crystal & symmetry & system & experimental value & theory & remark & result \\
\hline
cubic V$_6$RhCo & Pm$\bar{3}$ & - & - & r²SCAN+rVV10 & - & average DOS within approximately ±0.4 eV of the Fermi level 0.905 states/eV per atom \\
hexagonal SrAu$_2$In (10$\bar{1}$0) surface & P6$_3$/mmc & 8.3 Å thick layer & - & HSE & - & workfunction 3.39 eV \\
triclinic Pd$_3$Se$_4$ & P$\bar{1}$ & point defect S$_{Se}$ (5-fold site), 1 of 20 replaced & - & HSE & doubtful: it includes the strain energy of another functional's geometry & ΔE$_{sub}$ 0.31 eV \\
cubic HfIrCuAl & F$\bar{4}$3m & - & - & r²SCAN+SOC & - & average DOS within approximately ±0.2 eV of the Fermi level 0.578 states/eV per atom; mean Fermi velocity ⟨v$_F$⟩ 4.084 10⁵ m/s \\
tetragonal In$_5$Ga$_2$As$_7$ & I$\bar{4}$m2 & point defect v$_{As}^{0}$ (site 2 of 4), 28-site supercell & - & HSE & - & calculated max. energy gap near E$_F$ 0.293 eV; calculated energy separation between the highest filled and lowest empty states 0.000 eV \\
monoclinic Sc$_2$Cr$_2$CSi$_2$ & C2/m & - & - & GGA-PBEsol & - & ΔH$_f$ -0.63 eV atom⁻¹ \\
monoclinic ZrSn$_2$S$_5$Se & Cm & nanosheet, 1-layer & - & HISS & - & electron affinity (EA) 5.41 eV \\
cubic W & Pm$\bar{3}$n & point defect Ag$_{W}$ (14-fold site), 3.12% Ag doping & - & r²SCAN & - & unit cell dimension a 5.056 Å; mean dopant-site bond length (CN = 14) 2.947 Å; volume change per atom 0.154 % \\
orthorhombic Cu$_2$GaAlTe$_4$ & Fmm2 & - & Cu2GaAlTe4 (alloy, I-42d): band gap 1.65 eV (film, optical absorption) & GGA-PBEsol & - & calculated E$_g$ 0.22 eV \\
tetragonal Ti$_2$Mo (001) surface & I4/mmm & 14.1 Å thick layer & - & r²SCAN & - & workfunction 3.41 eV \\
CeCr2CSi2 & P4/mmm & neutral Cr-on-Si antisite, 24-atom cell, from the pure elements & - & r²SCAN & - & E$_f$ 2.41 eV \\
cubic RuCoGaSi & F$\bar{4}$3m & point defect Ga$_{Co}^{0}$, vs. pure elements, 32 atoms/cell & - & r²SCAN & - & E$_f$ 3.08 eV \\
tetragonal HfNiGe$_2$ (100) surface & P4/nmm & 5.7 Å thick layer & - & r²SCAN & - & calculated E$_g$ 0.00 eV \\
Nb2Al & I4/mcm & Zn substituting for Al, 1 in 16 & - & MS-B86bl & doubtful: it includes the strain energy of another functional's geometry & ΔE$_{sub}$ 0.39 eV \\
Au3Cu & P63/mmc & - & - & WC & - & average DOS within approximately ±0.2 eV of the Fermi level 0.317 states/eV per atom \\
tetragonal VCo$_3$Ga$_2$ (110) surface & P4/mmm & 7.6 Å thick layer & - & TM & - & workfunction 4.68 eV \\
rhombohedral Al$_6$As$_5$Sb & R3 & point defect Sn$_{Sb}$, 1 of 4 replaced & - & GGA-PBEsol & doubtful & M$_{tot}$ per cell 0.206 Bohr magnetons; largest single-site spin moment (m$_{max}$) 0.025 Bohr magnetons \\
orthorhombic TiIrGe (001) surface & Pnma & 14.7 Å thick layer & - & r²SCAN+SOC & doubtful: it includes the strain energy of another functional's geometry & surface energy 2.21 J/m² \\
monoclinic WMo$_8$Pt$_3$ & P2/m & point defect v$_{Mo}^{0}$ (site 1 of 5), 24-site supercell & - & HSE03 & - & average DOS within approximately ±0.4 eV of the Fermi level 0.741 states/eV per atom \\
tetragonal InGa$_2$Al$_2$P$_5$ (100) surface & I$\bar{4}$m2 & 3.9 Å thick layer & - & HSE & - & ionization energy 5.92 eV \\
CoSb$_2$O$_3$Br$_2$ & - & nanosheet & - & GGA-PBEsol & not the ground state & largest single-site spin moment (m$_{max}$) 2.388 Bohr magnetons \\
Mg2SSe & Pmmn & (010) surface, 10.6 Å film & - & HSE & - & calculated direct band gap 3.429 eV \\
monoclinic Zr$_3$TaSe$_7$Te & Cm & - & - & r²SCAN+D3(BJ) & - & average DOS within approximately ±0.4 eV of the Fermi level 0.315 states/eV per atom \\
Cd2SnS2Se & P3m1 & neutral S-on-Sn antisite, 24-atom cell, from the pure elements & - & r²SCAN & - & E$_f$ 1.76 eV \\
monoclinic ScHfAu$_4$ & C2/m & - & - & r²SCAN+SOC & - & average DOS within approximately ±0.2 eV of the Fermi level 0.173 states/eV per atom \\
monoclinic Mg$_3$Ga$_2$GeO$_8$ & Cm & - & - & HSE & - & unit cell dimension a 16.86 Å; b lattice parameter 3.168 Å; unit-cell parameter c 5.605 Å \\
TiVSi4 & C2/m & (001) surface, 21.2 Å film & - & HSE & - & workfunction 4.30 eV \\
hexagonal La$_3$Sc$_2$Ge$_3$ & P6$_3$/mcm & point defect Ge$_{Sc}^{0}$, vs. pure elements, 32 atoms/cell & - & HSE & doubtful: it includes the strain energy of another functional's geometry & E$_f$ 0.55 eV \\
monoclinic BiIn$_3$Sb$_2$Te$_9$ & Cm & nanosheet, 1-layer & - & BEEF-vdW & doubtful: it includes the strain energy of another functional's geometry & ΔH$_f$ -0.15 eV atom⁻¹ \\
tetragonal Zr$_2$PdGa (110) surface & P4/mmm & 8.5 Å thick layer & - & r²SCAN & - & surface energy 1.60 J/m² \\
tetragonal FeBi$_2$ (101) surface & I4/mcm & 6.5 Å thick layer & - & HSE12 & - & average DOS within approximately ±0.2 eV of the Fermi level 0.330 states/eV per atom; spin polarisation of the electronic states near the Fermi level 4.43 % \\
Ca3FeO4 & Pm-3m & - & - & AM05 & doubtful: it includes the strain energy of another functional's geometry & ΔH$_f$ -2.30 eV atom⁻¹ \\